Computed values

compound & space group & system & functional & remark & result & measured \\
\hline
rutile-type cobaltous fluoride & - & - & r2SCAN+rVV10//rev-vdW-DF2 & open d shells are described poorly without a U; only collinear orders in a small cell were searched & net moment m per formula unit 0.00 μ_B; maximum atomic magnetic moment μ$_{max}$ 2.71 μ_B & ordered moment = 2.57 μB (for Co, at a low temperature) \\
alpha-quartz SiO2 & P3221 & As on Si's site next to P on Si's site, charge -1, spin 1/2, about C1 symmetry, nucleus: P with 4 O at 1.45 to 1.57 Å, part of the defect, 3.87 Å from the atom with the most spin & HSE06 hybrid DFT & this charge is never the stable one; the isotropic part lacks core polarization & ³¹P principal hyperfine coupling constant (smallest in magnitude) 19.7 MHz; intermediate-magnitude principal value of the ³¹P hyperfine tensor 20.9 MHz; ³¹P principal hyperfine coupling constant (largest in magnitude) 27.0 MHz & - \\
gas-phase dissociation InMe(tBu)⁺ → In(tBu)⁺ + CH3 & - & - & ωB97M-V//ωB97X-D3(BJ) & not checked against measurements & ΔE$_{diss}$(0 K) 1.95 eV & - \\
polar orthorhombic (Pca21) ZrO$_{2}$ with Sc on 6.25% of the cation sites and compensating vacancies on 1.56% of the O sites & - & (111) layer under equibiaxial strain of +3%, one Zr$_{30}$Sc$_{2}$O$_{63}$ special quasi-random cell, domain-wall-free switching through Pbcm with oxygen displaced across the cation layers & r2SCAN meta-GGA & not checked against measurements; the polar phase is strongly distorted & ferroelectric switching barrier 170.8 meV per formula unit; end-point energy difference of the switching path (final minus initial) at fixed dopant arrangement -4.5 meV per formula unit; spontaneous polarisation along c, taken as half the switched charge 79.3 μC/cm2 & - \\
bare amorphous InGaZnO4 & - & Cl atom (bonded to Mo, and to Zn of the surface) of intact adsorbed MoO2Cl2, coverage 0.86 per nm² & r2SCAN ΔSCF on r2SCAN+rVV10 geometries & its lab check passed, but had no case like this; one small patch, and a learned potential made the glass; partly dissociated, with a bond stretched by over 18%; at best metastable, as a reacted form is lower & binding energy E$_{b}$ of the chlorine 2p3/2 level with respect to the vacuum level of the surface without adsorbates (calibrated to one measured line) 205.36 eV & - \\
gaseous Co(N(CH3)2)(CO)3 & - & - & PBE0-D3(BJ)//ωB97X-D3(BJ) & a ground state's spin is unsure & E$_{S}$ − E$_{T}$ 17.2 kJ mol⁻¹ & - \\
AlMe3 adsorbed on TiN(111), with a full layer of O in the places of the next N & - & coverage 1.08 per nm², intact & r2SCAN+rVV10 & not checked against measurements; an idealized termination; counts from the monomer, though the vapour can be largely dimers; at best metastable, as a reacted form is lower in r2SCAN+rVV10; a bond of the surface opens & adsorption energy E$_{ads}$ (negative = exothermic) -1.10 eV & - \\
gas-phase dissociation AsH2(SMe)⁺ → AsH(SMe) + H⁺ & - & - & ωB97M-V//ωB97X-D3(BJ) & not checked against measurements & ΔE$_{diss}$(0 K) 7.68 eV & - \\
MoF$_{3}$Cl$_{3}$ → MoF$_{3}$Cl$_{2}$ + Cl (gas phase) & - & - & PBE0-D3(BJ)//ωB97X-D3(BJ) & not checked against measurements & bond dissociation energy (BDE) at 0 K 1.62 eV & - \\
a 5-atom Ru cluster on bare RuO2(110) & - & lowest form found, unreacted with the surface & r2SCAN+rVV10 & this method missed its lab check; rests on an intact structure that is metastable against reacting with the surface; the slab's magnetism may be an artefact & fragmentation energy, N → 3 + 2 atoms, both fragments adsorbed 2.25 eV & - \\
SiO2 on Si(001) under 1.5% biaxial tension & - & Si atom (bonded to 1 H at 1.60 Å and 3 Si at 2.35 to 2.36 Å; bonded to the added H; 8.5 Å into the Si from the interface) at interstitial H (charge +1; 8.2 Å into the Si from the interface) in a stack & HSE06 ΔSCF & atoms' shifts narrowly missed their lab check; one small model of the interface; the frozen core made Si's shifts 12% too large in test molecules & Si 2p binding energy shift with respect to the same atom without the defect 1.09 eV & - \\
SiClF* dissociation into SiCl* and F* on Si-terminated C54 TiSi$_{2}$(111) with 17.6 Si adatoms per nm² & - & cell cross-section 1.36 nm^2 & r2SCAN+rVV10//rev-vdW-DF2 & not checked against measurements; the surface itself rearranges; the layer rearranges into a lower form than its reference; an adsorbed state may be short-lived; the layer has a lower arrangement that the search missed; the search may have missed a lower arrangement of the layer & reaction energy for separately adsorbed reactants and products 0.27 eV & - \\